Simulation summary

1. MnHgSSe [P3m1]: PBEsol volume 24.9 Å³ per atom
2. WSeTe [P-3m1], sheet, 1 layer: PBE+D3(BJ) (remark: doubtful) mean electron mass 0.54 electron masses
3. AuCoSi₄ [C2/m, monoclinic], neutral Au-site vacancy (V_Au), under -0.8% of biaxial strain in the (10-10) plane (on the ordered crystal's own axes), 24-atom cell: PBE mean outward shift of the defect site's first shell of neighbours -0.191 Å, largest shift of a host atom 1.344 Å
4. AlV₂C MAX phase [P6₃/mmc, hexagonal], (101̄0) surface plane, 5.0 Å film: r2SCAN (remark: doubtful: it includes the strain energy of another functional's geometry) surface energy 2.99 J/m²
5. ordered Al₀.₅In₀.₅BN₂ [Cm, monoclinic]: SCAN hole mass (harmonic mean over directions) 0.968 m_e
6. InGa2As3 [I-4m2], (100) surface, 10.4 Å film: PBE electron affinity 4.16 eV
7. MoTe2, sheet: HSE06 (remark: doubtful: the step to a band edge, which was taken from another method's bands, may not hold here) ionization potential 5.21 eV
8. TaTi₂LaO₈ [I4̄m2, tetragonal], (100) surface plane, 10.6 Å film: PW91 (remark: doubtful: it includes the strain energy of another functional's geometry) surface energy 0.22 J/m²
9. In₃P₂As [Imm2, orthorhombic], neutral As-site vacancy (V_As), 30-atom cell, from the pure elements: r2SCAN (remark: doubtful: it includes the strain energy of another functional's geometry) defect formation energy 2.95 eV
10. trigonal Te [P3₁21, trigonal]: PBEsol lattice constant a 4.297 Å, lattice constant c 5.950 Å, density 6.681 g/cm³, mean distance to the nearest neighbour 2.904 Å, shortest distance between two atoms 2.904 Å [lab value: a = 4.457, c = 5.926 Å (hexagonal A8), density 6.24 g/cm³ (hexagonal-rhombohedral, metallic)]
11. RbKSr6 [P-6m2]: r2SCAN energy of formation 0.12 eV per atom
12. Ni₂LaSiGe [I4mm, tetragonal], (110) surface plane, 8.2 Å film: LDA density of states within about 0.2 eV of the Fermi level 0.678 states/eV per atom
13. Al₃La₂Si [P6̄m2, hexagonal], neutral Si-site vacancy (V_Si), 24-atom cell, from the pure elements: PBEsol defect formation energy 2.38 eV
14. Ag [R3̄m, rhombohedral], (101̄1) surface plane, 12.3 Å film: SCC-DFTB (tight binding) density of states within about 0.2 eV of the Fermi level 0.337 states/eV per atom
15. WMoN2 [Imm2]: PBEsol density of states within about 0.2 eV of the Fermi level 0.519 states/eV per atom
16. tetragonal GeO₂, neutral O-site vacancy (V_O), 24-atom cell, O-rich: PBE defect formation energy 4.30 eV
17. TiHfN [Cmmm, orthorhombic], (100) surface plane, 13.9 Å film: PBEsol work function 3.64 eV
18. B2 AlIr, (110) surface plane, 6.3 Å film: MACE-MPA-0 (machine-learned potential) surface energy 2.00 J/m²
19. In2PAs [P3m1], neutral As-on-P antisite, 36-atom cell, from the pure elements: PET-OMat-S+D3(BJ) (machine-learned potential) defect formation energy 0.03 eV
20. TaVO5 [Pmn21], (100) surface, 9.4 Å film: PBE mean distance to the nearest neighbour 1.761 Å, distance between the film's outermost nuclei 8.407 Å, shortest distance between two atoms 1.594 Å
21. B₆N₃AsP₂ [P31m, trigonal], (101̄0) surface plane, 13.0 Å film: LDA electron affinity 4.26 eV
22. monoclinic WO3 [P21/c], neutral O vacancy (site 1 of 6), 32-atom cell: HSE06 calculated widest gap near the Fermi level 1.693 eV, calculated gap between filled and empty levels 0.000 eV, net spin moment of the cell 0.000 μB, largest spin moment on one atom 0.000 μB [lab value: undoped WO3 (P21/c): band gap 2.62 eV]
23. ZrTe2 [P-3m1]: PBE+D3(BJ) lattice constant a 3.875 Å, lattice constant c 6.541 Å, density 6.762 g/cm³, mean distance to the nearest neighbour 2.887 Å, mean spacing of the layers 6.541 Å [lab value: a = 3.945, c = 6.624 Å, density 6.38 g/cm³]
24. ordered In₁.₅Ga₀.₅O₃ [R3, rhombohedral], Zn-on-In substitution (Zn_In) (site 3 of 3), 1 in 12: LDA net spin moment of the cell 0.983 μB, largest spin moment on one atom 0.111 μB
25. Al₃BAs₄ [R3m, rhombohedral], (112̄0) surface plane, 7.7 Å film: LDA surface energy 0.73 J/m²
26. ordered Mg₀.₂Zn₀.₈O [C2/m, monoclinic]: PBEsol volume 9.6 Å³ per atom
27. CdI2-type HfS₂, 2D slab, 1 layer: PBEsol (remark: doubtful: it includes the strain energy of another functional's geometry) energy of formation -1.67 eV per atom
28. PbSi₅C₆ [Cm, monoclinic]: GFN1-xTB (tight binding) hole mass (harmonic mean over directions) 1.386 m_e
29. Hf3CN2 [P-3m1], neutral N vacancy, 24-atom cell: optB88-vdW density of states within about 0.4 eV of the Fermi level 0.277 states/eV per atom
30. AuBr [P4₂/ncm, tetragonal], 2D slab, 4 layers: r2SCAN+D3(BJ) calculated band gap 1.94 eV
31. ordered InSe₀.₅S₀.₅ [P3̄m1, trigonal], 2D slab, 1 layer: LDA (remark: doubtful) ionization potential 6.09 eV
32. ordered Ge₀.₂₅Si₀.₇₅O₂ [Cmmm, orthorhombic], neutral O-site vacancy (V_O) (site 3 of 3), 24-atom cell, from the pure elements: r2SCAN defect formation energy 5.21 eV